{"formula": "delta-Pd2Al3", "sg": "P-3m1", "case": "+2% uniaxial strain along [1-100]", "xc": "MEAM (force field)", "energy difference ΔE with respect to the unstrained lattice [meV per atom]": 1.639, "uniaxial normal stress (compression negative) [GPa]": 1.760}
{"formula": "C6H18BGaO", "sg": "P21/c", "case": "at 1 GPa", "lab value": "C6H18BGaO (P21/c) at ambient pressure: volume = 9.26 Å³/atom (190 K, diffraction)", "xc": "r2SCAN+D3(BJ)-ATM", "remark": "doubtful: the cell isn't fully relaxed", "atomic volume [Å³/atom]": 7.8}
{"formula": "Li3CrO3H3", "sg": "R3", "case": "on the lattice of Li3MoO3H3", "xc": "DFT-HSE06", "calculated band gap [eV]": 3.19}
{"formula": "CuPt-ordered InP0.5As0.5", "xc": "PET-MAD-S 1.6 (machine-learned potential)", "K0 [GPa]": 60}
{"formula": "ordered Mg0.75Cd0.25S", "sg": "P-43m", "xc": "DFT-r2SCAN", "strong-absorption onset (α = 10 μm⁻¹) [eV]": 4.313, "R at 589 nm [%]": 13.76, "589 nm refractive index": 2.179, "Im(ñ) at 589 nm": 0.000, "193 nm refractive index": 2.784, "Im(ñ) at 193 nm": 1.374}
{"formula": "Ag2Cl6GaNa", "sg": "R3", "xc": "DFT-PBEsol", "isotropic shear modulus μ (Hill approximation) [GPa]": 8.97, "E_Hill [GPa]": 24.80, "C11 [GPa]": 55.37, "C12 [GPa]": 36.86, "C13 [GPa]": 25.68}
{"formula": "CNb3Si", "sg": "Cmcm", "xc": "MS1", "mean density of states in a window of roughly ±0.2 eV centred on EF [states/eV per atom]": 0.450}
{"formula": "Al3Ru", "sg": "P63/mmc", "xc": "RPA@r2SCAN", "E_f [eV per atom]": -0.54}
{"formula": "Co3Al2", "sg": "R-3m", "case": "-1.6% uniaxial strain along [0001]", "xc": "EAM (force field)", "atomic volume [Å³/atom]": 13.9}
{"formula": "ordered Al2SiSe0.5S0.5", "sg": "I-42m", "xc": "PET-OMAD-S (machine-learned potential)", "atomic volume [Å³/atom]": 22.5}
{"formula": "TlFeH6", "sg": "R-3", "xc": "DFT-PBEsol", "remark": "not the ground state", "E_f [eV per atom]": 0.44}
{"formula": "Ir3TiAl4", "sg": "P2/m", "case": "on the lattice of Ir3CuAl4", "xc": "LDA (VWN)", "mean density of states in a window of roughly ±0.2 eV centred on EF [states/eV per atom]": 0.417}